DFT results

cubic ZrPtZn2 (F-43m, #216), Al_Zn (next to 4 Pt and 4 Zn), 1 in 16 by DFT-r2SCAN -> lattice parameter a 6.372 Å, mean distance between the dopant and its 8 nearest neighbours 2.740 Å, relative change in volume per atom 0.160 %
Sc4Rh3Cu (P4/mmm), neutral N interstitial, 32-atom cell, from the pure elements by DFT-r2SCAN (remark: doubtful) -> formation energy E_f -2.16 eV
monoclinic ordered Mg0.5Zn1.5SiO4 (C2, #5), neutral V_Zn (site 2 of 2), 28-atom cell by revTPSS -> net spin magnetisation per cell 2 μB, maximum atom-resolved spin moment 0.271 μB
alpha-V2O5 by HSEsol -> calculated lowest direct band-gap energy E_dir 3.698 eV; vs observed: smallest direct gap 2.3 eV (powder, diffuse reflectance)
CsAuSe3 (C2/c), (001) surface, 7.1 Å film by DFT-PBEsol -> electron affinity χ 3.47 eV
orthorhombic MgHg2Te3 (Cmc21, #36), (1 0 0) slab, 13.7 Å film by HISS -> calculated lowest direct band-gap energy E_dir 2.089 eV
orthorhombic RbFe2Te3 (Cmcm, #63), neutral V_Rb, 24-atom cell by DFT (LDA) -> electronic DOS in a window of about ±0.4 eV centered on the Fermi energy 0.738 states/eV per atom, net spin magnetisation per cell 0.001 μB, maximum atom-resolved spin moment 2.268 μB
tetragonal FeRh2Al3 (P4/mmm, #123), neutral V_Fe, 24-atom cell by DFT-PBEsol -> electronic DOS in a window of about ±0.4 eV centered on the Fermi energy 0.423 states/eV per atom
monoclinic IrSnSe (P21/c, #14), (1 0 0) slab, 11.8 Å film by DFT-HSE06 -> electron affinity χ 3.82 eV
MgZnSe2 (Pmn21) by DFT (LDA) (remark: doubtful: it includes the strain energy of another functional's geometry) -> formation energy -0.93 eV atom⁻¹
hexagonal Mg4LaCu (P-62m, #189), Ca_Mg (next to 2 Cu, 2 La and 8 Mg), 1 in 24 by HSE03 -> electronic DOS in a window of about ±0.4 eV centered on the Fermi energy 0.538 states/eV per atom
1T-ZrTe2, Cu_Zr, 1 in 9 by rVV10 -> lattice parameter a 4.008 Å, unit cell dimension c 6.657 Å, mean distance between the dopant and its 6 nearest neighbours 2.915 Å, relative change in volume per atom -1.153 %
monoclinic Sr3In4Ga2 (C2/m, #12) by DFT-r2SCAN -> atomic volume 28.7 Å^3/atom
rhombohedral TaSe2H (R3m, #160), two-dimensional crystal, 2 layers by DFT (LDA) -> cleaving energy 0.19 J/m^2
monoclinic CaSnP2O8 (C2/m, #12), Sb_P, 1 in 6 by r2SCAN+D3(BJ)-ATM -> calculated width of the largest electronic gap close to EF 3.637 eV, calculated electronic gap between occupied and empty levels 3.637 eV
rhombohedral Y2C3N6 (R-3c, #167), Ti_Y, 1 in 8 by DFT-HSE06 (remark: doubtful) -> calculated width of the largest electronic gap close to EF 2.603 eV
rhombohedral CsLaSTe (R3m, #160) by DFT-PBEsol -> calculated width of the largest electronic gap close to EF 1.533 eV, calculated electronic gap between occupied and empty levels 1.533 eV
Ca3Ag2Zn (P4/mmm) by r2SCAN+D3(BJ)-ATM -> electronic DOS in a window of about ±0.4 eV centered on the Fermi energy 0.655 states/eV per atom
hexagonal Mg3Lu3Ir2Au (P-62m, #189) by DFT-r2SCAN -> formation energy -0.74 eV atom⁻¹
rhombohedral La6TaO12 (R-3, #148), neutral Cu_i, 38-atom cell, from the pure elements by DFT-PBEsol -> formation energy E_f -1.08 eV
HgZnS2 (Pna21), (010) surface, 11.9 Å film by DFT-r2SCAN -> calculated VBM–CBM gap 1.71 eV
SbSe2 (C2/m), sheet, 2 layers by DFT (LDA) -> electron affinity χ 4.44 eV
tetragonal Ca3PBrCl2 (P4/mmm, #123) by LC-ωPBE -> ΔE_mix vs. Pm-3m Ca3PBr3 and Pm-3m Ca3PCl3 4.189 meV atom⁻¹
orthorhombic TaTiCo5Ru (Pmm2, #25) by SevenNet-0 (machine-learned potential) -> formation energy -0.25 eV atom⁻¹
cubic Pd (Fm-3m, #225), Re_Pd, 12.5% Re by DFT-r2SCAN -> lattice parameter a 3.898 Å, mean distance between the dopant and its 12 nearest neighbours 2.756 Å, relative change in volume per atom -0.828 %
tetragonal ordered Ta0.5Nb0.5Ru3 (I4/mmm, #139) by DFT-r2SCAN -> lattice parameter a 5.478 Å, unit cell dimension c 15.47 Å
monoclinic BaSnNb2O8 (C2/m, #12), (1 0 0) slab, 4.5 Å film by HSE03 -> electron affinity χ 3.79 eV
monoclinic CsZnInP2 (C2/m, #12) by DFT-PBEsol -> directionally averaged hole effective mass (harmonic mean) 0.672 m_e
L12 TiIr3, W_Ir, 16.7% W by PBEsol+DMFT -> largest long-lived d-shell local moment in the paramagnetic state 0.075 μB, instantaneous d-shell moment (maximum over sites) 1.575 μB
Ti2AlO (P63/mmc) by DFT-r2SCAN -> electronic DOS in a window of about ±0.4 eV centered on the Fermi energy 0.575 states/eV per atom
PtCu2Al (I-4m2), (100) surface, 3.7 Å film by HISS (remark: doubtful) -> electronic DOS in a window of about ±0.2 eV centered on the Fermi energy 0.316 states/eV per atom
monoclinic W2MoSe3STe2 (Cm, #8) by r2SCAN+D3(BJ) -> atomic volume 21.7 Å^3/atom